When CsH2PO4 in P21/m is calculated with DFT-r2SCAN, the shear modulus of a randomly oriented polycrystal is 11.0 GPa, the aggregate Young's modulus is 28.8 GPa, the isotropic transverse contraction ratio is 0.305, the stiffness matrix element C11 is 85.0 GPa, the stiffness matrix element C12 is 12.6 GPa and the stiffness matrix element C13 is 10.5 GPa.
When monoclinic potassium indium sulfide (KInS2) in C2/c, No. 15 is calculated with r²SCAN+rVV10, the volume per atom is 27.7 A^3/atom. In experiments on it, the volume is 27.91 Å³/atom (diffraction).
When half-Heusler TiPtSn is calculated with DFT-r2SCAN, the volume per atom is 19.8 A^3/atom. Measurements on it find a volume of 19.48 Å³/atom (diffraction).
We ran DFT (LDA) on chalcopyrite ZnSiAs2 in I-42d and found that its volume per atom is 20.7 A^3/atom.
When Ni2HfGa in Fm-3m is calculated with revPBE+D3, the volume per atom is 13.5 A^3/atom. When it is measured, the volume is 13.81 Å³/atom (diffraction).
When wurtzite ZnO in P63mc is calculated with r²SCAN+rVV10, the frequency of the highest optical mode at Γ with LO–TO splitting is 573 1/cm. In the lab, it shows a zone-centre LO phonon of 579 cm⁻¹ (wurtzite, E1, Raman).
We ran MS2 on cubic NaBrO3 in P213, No. 198 and found that its bulk elastic modulus is 30 GPa. Experimentally, it has a bulk modulus of 30.8 GPa (298 K, adiabatic).
When monoclinic Ba2CuTeO6 in C2/m, No. 12 is calculated with r²SCAN+D4, the spin moment of copper is 0.65 μ_B.
We ran RPBE on orthorhombic PbHfO3 in Pbam, No. 55 and found that its volume per atom is 14.9 A^3/atom. Measurements on it find a volume of 14.12 Å³/atom (diffraction).
We ran BEEF-vdW on lawsonite (CaAl2Si2O7(OH)2·H2O) in Cmcm, No. 63 and found that its heat of formation is -2.35 eV atom⁻¹. Experimentally, it has a formation enthalpy of -4869.1 kJ/mol for CaAl2Si2O7(OH)2(H2O) (lawsonite, 298 K).
We ran RPBE on alpha-Ti3AlC2 and found that its stiffness matrix element C33 is 284 GPa, its stiffness matrix element C44 is 114 GPa and its stiffness matrix element C66 is 134 GPa.
We ran HSE06+D3 on gamma-CuBr in F-43m and found that its shear modulus of a randomly oriented polycrystal is 10.5 GPa, its aggregate Young's modulus is 29.4 GPa, its isotropic transverse contraction ratio is 0.402, its stiffness matrix element C11 is 57.7 GPa, its stiffness matrix element C12 is 46.5 GPa and its stiffness matrix element C13 is 46.5 GPa. Experimentally, it has a C11 of 43.5 GPa and a C12 of 34.9 GPa.